Computed values

Q: What does r2SCAN+rVV10 give for Ge1 In2 O6 Zn1 (space group No. 187) (remark: doubtful: it includes the strain energy of another functional's geometry)?
A: The formation energy per atom is -1.72 eV/atom.

Task: estimate the r2SCAN meta-GGA result for a sheet of SnReS4.
Answer: formation energy per atom -0.24 eV/atom

Q: What does r2SCAN meta-GGA give for β-MnO2 (space group P42/mnm) (remark: not the ground state; doubtful: it includes the strain energy of another functional's geometry)?
A: The formation energy per atom is -2.02 eV/atom.
As measured, it has a formation enthalpy of -124.2 kcal/mol (pyrolusite, 298 K).

Q: What does r2SCAN meta-GGA give for Ba1 Bi1 Hf1 Na1 O6 (space group No. 129)?
A: The formation energy per atom is -2.49 eV/atom.

Task: estimate the PET-OMat-S (machine-learned potential) result for Cr2 N2 V1 W1 (space group No. 99).
Answer: formation energy per atom -0.47 eV/atom

Q: What does r2SCAN+rVV10 give for GeSb2Te4 (space group I-4m2)?
A: The formation energy per atom is 0.01 eV/atom.
Measurements on GeSb2Te4 (phase not stated) find a formation enthalpy of -92 kJ/mol.

Task: estimate the DFT (PBEsol) result for Ca4ZnO5 (space group R-3m).
Answer: formation energy per atom -2.71 eV/atom

Task: estimate the r2SCAN meta-GGA result for ordered Hf0.5Zr0.5O2 (space group No. 115) (remark: doubtful: it includes the strain energy of another functional's geometry).
Answer: formation energy per atom -3.72 eV/atom

Q: What does DFT (PBE) give for Ni1 Si4 Ti2 Zr1 (space group No. 25) (remark: doubtful: it includes the strain energy of another functional's geometry)?
A: The formation energy per atom is -0.44 eV/atom.

Q: What does DFT (PBEsol) give for CdGeH3F3 (space group Pmmm)?
A: The formation energy per atom is -0.93 eV/atom.

Q: What does vdW-DF-C09 give for Al2 Pt1 (space group No. 123)?
A: The formation energy per atom is -0.53 eV/atom.
When Al2 Pt1 (Fm-3m) is measured, the formation enthalpy is -252 kJ/mol (quoted from the de Boer and Pretorius compilations).

Task: estimate the DFT (PBEsol) result for NbMnFe4 (space group P63mc).
Answer: formation energy per atom -0.09 eV/atom